With r²SCAN+rVV10, we obtain for CsK2P (Fm-3m) a net magnetic moment of 0.00 μB per atom.
Calculations on trigonal CdHfN2 (P3m1, no. 156) with r²SCAN yield a net magnetic moment of 0.00 μB per atom.
With r²SCAN+U, we obtain for monoclinic Cu4ZnPt3O8 (C2/m, no. 12) a net magnetic moment of 0.00 μB per atom.
With r²SCAN+rVV10, we obtain for monoclinic Cu2BC4NI2 (C2, no. 5) a net magnetic moment of 0.00 μB per atom.
With r²SCAN, we obtain for tetragonal MnFeAl2 (I4/mmm, no. 139) a net magnetic moment of 0.00 μB per atom. Measurements on MnFeAl2 (alloy, Pm-3m) find a saturation moment per atom of 0.44 μB (2 K, SQUID).
With r²SCAN, we obtain for tetragonal SrLaC4 (P4/mmm, no. 123) a net magnetic moment of 0.00 μB per atom.
Calculations on Rb3Sb2Br9 (P-3c1) with r²SCAN+rVV10 yield a net magnetic moment of 0.00 μB per atom.
With r²SCAN+U, we obtain for TiVO4 (C2/m) (remark: the magnetic order is undecided) a net magnetic moment of 0.17 μB per atom.
Calculations on rhombohedral TbTeF (R3m, no. 160) with r²SCAN (remark: 4f moments left out) yield a net magnetic moment of 0.00 μB per atom.
Calculations on rhombohedral Ge4SbPTe4 (R3m, no. 160) with r²SCAN yield a net magnetic moment of 0.00 μB per atom.
With rev-vdW-DF2, we obtain for orthorhombic TiSCl (Pmmn, no. 59) a net magnetic moment of 0.00 μB per atom.
With r²SCAN, we obtain for FeAu7 (Fm-3m) a net magnetic moment of 0.00 μB per atom.
Calculations on orthorhombic nickel rhodite (Imma, no. 74) with r²SCAN+U yield a net magnetic moment of 0.00 μB per atom.
With r²SCAN+rVV10, we obtain for rhombohedral ordered ZnSe0.5S0.5 (R3m, no. 160) a net magnetic moment of 0.00 μB per atom.
With r²SCAN+rVV10, we obtain for cubic PdBi3 (Im-3, no. 204) a net magnetic moment of 0.00 μB per atom.
With HSE06, we obtain for orthorhombic barium thorium oxide (Pnma, no. 62) a net magnetic moment of 0.00 μB per atom.
With r²SCAN, we obtain for Ti6O (P-31c) a net magnetic moment of 0.00 μB per atom.
Calculations on orthorhombic barium nickel trioxide (Pnma, no. 62) with r²SCAN+U yield a net magnetic moment of 0.00 μB per atom.
Calculations on rhombohedral Yb2Cu3Zn8Al6 (R-3m, no. 166) with r²SCAN yield a net magnetic moment of 0.00 μB per atom.
With r²SCAN+rVV10, we obtain for monoclinic Ge5As4P25 (C2, no. 5) a net magnetic moment of 0.00 μB per atom.
Calculations on Pb5Bi4Ge2Te13 (P1) with r²SCAN+rVV10 yield a net magnetic moment of 0.00 μB per atom.
With r²SCAN, we obtain for rhombohedral Al2Ti2GeO9 (R-3c, no. 167) a net magnetic moment of 0.00 μB per atom.
Calculations on tetragonal Ta5ZnGe2 (I4/mcm, no. 140) with r²SCAN yield a net magnetic moment of 0.00 μB per atom.
Calculations on monoclinic Ge7P16Se7 (Pm, no. 6) with r²SCAN+rVV10 yield a net magnetic moment of 0.00 μB per atom.